rVV10 run on CS2 [#136], at 1 GPa finished: softest optical mode frequency at q = 0 (negative if unstable) = 69.12 1/cm
PBEsol run on rutile TiO2 finished: formation energy per atom = -3.09 eV/atom; vs observed: formation enthalpy -219 kcal/mol (rutile, 298 K)
PBEsol run on Ni3Cr [#47], under biaxial strain of +1% in the (001) plane finished: d_max from Ni to its first coordination shell = 2.482 Å, strain component in the direction normal to (001) = -0.709 %
PET-OMat-S (machine-learned potential) run on InNiMg5 [#123], under biaxial strain of +0.75% in the (001) plane finished: atomic volume = 20.9 Å³ per atom
optB86b-vdW run on Co2VW2Si4 [#156] (remark: doubtful: it includes the strain energy of another functional's geometry) finished: formation energy per atom = -0.08 eV/atom
PET-MAD-S 1.6 (machine-learned potential) run on Ta2NbSiC4 [#156] finished: softest optical mode frequency at q = 0 (negative if unstable) = 73.59 1/cm
LDA run on Nb2O5 [P-1], at 4 GPa finished: effective mass of electrons = 1.02 mₑ; vs observed: Nb2O5 (α): electron mass 4 m_e (oxygen-deficient, n-type, Seebeck effect)
HSE06+BSE run on CH5NO2 [#7], at 4 GPa finished: Eb (lowest direct exciton) = 3.012 eV, refractive index at λ = 589 nm from the Bethe–Salpeter equation = 1.660
BEEF-vdW run on Ta2W3Mo4 [P-3m1] finished: theoretical band-gap energy = 0.00 eV
PBEsol run on CdCa2Te3 [#71] (remark: doubtful) finished: orientationally averaged electronic relative permittivity εr,∞ = 9.282, long-wavelength refractive index n∞ averaged over polarisation directions = 3.047
r²SCAN+SOC run on Nb [#66] finished: atomic volume = 18.5 Å³ per atom; vs observed: Nb (Im-3m): volume 18.56 Å³/atom (diffraction)
HSE06+D3 run on RhTeCl [#12], shear strain of +1.2% between the [001] and [010] directions finished: theoretical band-gap energy = 1.74 eV; vs observed: unstrained RhTeCl (C2/m): band gap 0.7 eV (295 K, transmission EELS excitation onset)
PBEsol run on Ta6Mo [I4/mmm], at 1.5 GPa finished: atomic volume = 17.2 Å³ per atom
PBEsol run on PdPtMn2 [#47] (remark: not the ground state) finished: density of states N(E) averaged over approximately EF ± 0.2 eV = 0.465 states/eV per atom, avg. Fermi velocity vF = 5.225 10⁵ m/s, spin polarization P close to the Fermi level = -29.18 %, max. atomic spin moment ms = 3.810 μB, local orbital moment on the most magnetic species = 0.010 μB; vs observed: PdPtMn2 (alloy, P4/mmm): ordered moment 4.09 μB (for Mn, 296 K, neutron powder diffraction)
r²SCAN run on Hg2Pb3S5 [#139] (remark: doubtful: the gap is so narrow that the bands may be inverted) finished: harmonic average of the effective mass of holes over crystal directions = 0.390 mₑ
MACE-MPA-0 (machine-learned potential) run on SnTi4SiC2 [#187], [11-20] axis strained by +1%, remaining dimensions unchanged finished: E_strained − E_unstrained = 1.259 meV per atom, σ (uniaxial, tension positive) = 2.844 GPa
r²SCAN run on NpSi2 [#15], under biaxial strain of +3% in the (001) plane finished: density of states N(E) averaged over approximately EF ± 0.4 eV = 0.713 states/eV per atom, max. atomic spin moment ms = 3.727 μB
rev-vdW-DF2 run on Al3AuTi4 [#123] (remark: doubtful: it includes the strain energy of another functional's geometry) finished: formation energy per atom = -0.42 eV/atom
PBEsol run on AlCuF6 [#147], under biaxial strain of -1.6% in the (0001) plane (remark: doubtful) finished: atomic volume = 10.9 Å³ per atom
r²SCAN run on AgPt4Eu [#216] (remark: not the ground state) finished: atomic volume = 18.2 Å³ per atom
PET-OMat-S (machine-learned potential) run on Cu2MoB4 [#71] (remark: without LO-TO splitting) finished: highest phonon wavenumber at q = 0 (without LO–TO splitting) = 923 1/cm
r²SCAN run on AuLuO2 [#166] finished: effective mass of electrons = 0.61 mₑ
MACE-MPA-0+D3(BJ) (machine-learned potential) run on Ga3AlTe3Se [#8] finished: softest optical mode frequency at q = 0 (negative if unstable) = 26.07 1/cm
PBEsol run on B2O3-I, initial structure: P3121 finished: formation energy per atom = -2.45 eV/atom; vs observed: formation enthalpy -302 kcal/mol (α, hexagonal, 298 K)
PET-OMAD-S (machine-learned potential) run on Ga2Mn2Y2B [#12], under biaxial strain of +0.5% in the (100) plane finished: E_strained − E_unstrained = 0.551 meV per atom, average in-plane stress (σxx + σyy)/2 (tensile > 0) = 0.868 GPa
rVV10 run on C10H4N4S4 [#14], at 4 GPa finished: atomic volume = 11.0 Å³ per atom; vs observed: C10H4N4S4 (P21/c) at ambient pressure: volume 13.06 Å³/atom (291 K, diffraction)
mBEEF run on ZnNiFeTi [#216] finished: theoretical band-gap energy = 0.00 eV
B1WC run on HfAu2BaS4 [#23] finished: theoretical band-gap energy = 2.20 eV
PET-OMat-S (machine-learned potential) run on Sn5AgSb4 [#139] finished: formation energy per atom = 0.04 eV/atom
r²SCAN run on ZrZnCu2Se3Te [#8] (remark: doubtful: it includes the strain energy of another functional's geometry) finished: formation energy per atom = -0.68 eV/atom
PET-OMat-S (machine-learned potential) run on Cd2CoMn [#123] finished: C44 = 52.14 GPa, Voigt-Reuss-Hill Poisson ratio ν_VRH = 0.362
PBEsol run on YLaK2O4 [#10] finished: harmonic average of the effective mass of holes over crystal directions = 1.151 mₑ, median photon energy hν for optical transitions = 8.640 eV